First-principles data

When trigonal tellurium (under 1.5 GPa) is calculated with LDA, the volume per atom is 31.0 Å³/atom. Experiment gives Te (P3121) at ambient pressure a volume of 33.99 Å³/atom (diffraction). When rock-salt cesium chloride (space group Fm-3m, no. 225) (under 2 GPa) is calculated with PBE+D3(BJ) (remark: without LO-TO splitting), the highest Γ-point phonon frequency is 126 cm^-1. When CsCl (Pm-3m) is measured, the highest zone-centre phonon is 101 cm⁻¹ (film, far-infrared transmission). We ran PBE+D3(BJ) on 1T-platinum diselenide (space group P-3m1, no. 164) ((0001)-plane biaxial strain: -1%) (remark: without LO-TO splitting) and found that its highest Γ-point phonon frequency is 219 cm^-1. We ran PBEsol+D3 on wurtzite ZnSe (space group P63mc) (-2.4% biaxial strain in the (10-10) plane) (remark: without LO-TO splitting) and found that its highest Γ-point phonon frequency is 246 cm^-1. In the lab, unstrained ZnSe (zinc blende, F-43m) shows a highest zone-centre phonon of 205 cm⁻¹ (powder, 300 K, Raman scattering). When monoclinic SnSiSe4 (space group C2, no. 5) ((001)-plane biaxial strain: +1%) is calculated with PBEsol, the cell length a is 5.844 Å, the cell parameter along the b axis is 11.87 Å, the c lattice constant is 10.77 Å, the ρ is 4.130 g cm⁻³, the average distance from each atom to its closest neighbor is 2.356 Å and the minimum first-shell coordination distance d_min of Si is 2.271 Å. We ran LDA on tetragonal GaNi6Si (space group P4/mmm, no. 123) (-1% [110] uniaxial strain) and found that its cell length a is 3.446 Å, its c lattice constant is 6.963 Å, its ρ is 9.037 g cm⁻³, its average distance from each atom to its closest neighbor is 2.416 Å, its minimum first-shell coordination distance d_min of Ga is 2.424 Å and its largest Ga–ligand distance in the first coordination shell is 2.486 Å. When tetragonal CrHfN2 (space group P4/mmm, no. 123) is calculated with PET-OMat-S (machine-learned potential), the incompressibility is 219 GPa. When GeSi2C2 (space group R3m) is calculated with optB88-vdW (remark: doubtful: it includes the strain energy of another functional's geometry), the E_f is 0.62 eV/atom. When alpha-vanadium pentoxide (under 0.5 GPa) is calculated with PET-OMat-S+D3(BJ) (machine-learned potential), the volume per atom is 12.8 Å³/atom. As measured, V2O5 (Pmmn) at ambient pressure has a volume of 12.80 Å³/atom (292 K, diffraction). When monoclinic PdIrTi2Si4 (space group Pm, no. 6) is calculated with PBE, the volume per atom is 14.7 Å³/atom. We ran r²SCAN on cubic Al3Rh (space group Pm-3m, no. 221) and found that its lowest q = 0 optical phonon frequency ν_opt (minus sign if imaginary) is 147.4 cm^-1. We ran PBEsol+D3(BJ) on CsNC (space group Amm2) and found that its volume per atom is 23.3 Å³/atom. When hexagonal GaInSSe (space group P-6m2, no. 187) (-1% [0001] uniaxial strain) is calculated with SevenNet-0+D3(BJ) (machine-learned potential), the lowest q = 0 optical phonon frequency ν_opt (minus sign if imaginary) is 19.31 cm^-1. We ran PET-MAD-S 1.6+D3(BJ) (machine-learned potential) on tetragonal Ti2CaBaO6 (space group P4/mmm, no. 123) ((001)-plane biaxial strain: +1%) (remark: without LO-TO splitting) and found that its highest Γ-point phonon frequency is 787 cm^-1. When TiGe2O6 (space group C222) is calculated with SevenNet-0 (machine-learned potential), the volume per atom is 18.1 Å³/atom. We ran PBEsol on CaSc2Sn2 (space group P4mm) (at 2 GPa) and found that its relative volume change is -5.912 %. When monoclinic Pb2ZnMg2 (space group P2/c, no. 13) is calculated with PET-OMAD-S (machine-learned potential) (remark: doubtful: it relaxed to a cell whose proportions differ from the given one's by over 8%; without LO-TO splitting), the highest Γ-point phonon frequency is 213 cm^-1. When hexagonal Ti5Si3C (space group P63/mcm, no. 193) ((0001)-plane biaxial strain: +0.5%) is calculated with PBEsol, the cell length a is 7.447 Å, the c lattice constant is 5.091 Å, the ρ is 4.558 g cm⁻³, the average distance from each atom to its closest neighbor is 2.384 Å, the minimum first-shell coordination distance d_min of C is 2.146 Å and the largest C–ligand distance in the first coordination shell is 2.146 Å. We ran PBEsol on AgCl (space group P63mc) and found that its lowest q = 0 optical phonon frequency ν_opt (minus sign if imaginary) is 14.42 cm^-1. We ran GW (G0W0 from PBE) on Cd2MgS3 (space group P3m1) and found that its computed Eg (direct) is 2.599 eV. When monoclinic ZrHfCl8 (space group P2, no. 3) is calculated with HSE06@PBE, the computed Eg (direct) is 5.263 eV. When orthorhombic NbTa3O10 (space group Amm2, no. 38) (under 4.5 GPa) is calculated with PBEsol (remark: without LO-TO splitting), the highest Γ-point phonon frequency is 1035 cm^-1. We ran r²SCAN on cubic manganese gallate (space group Fd-3m, no. 227) (remark: not the ground state) and found that its computed band gap is 1.19 eV. We ran PET-OMAD-S (machine-learned potential) on monoclinic Sc3Y2N5 (space group C2/m, no. 12) ([100] axis strained by +3%, remaining dimensions unchanged) and found that its E_strained − E_unstrained is 12.06 meV per atom and its longitudinal stress in uniaxial tension (+) or compression (−) is 10.22 GPa.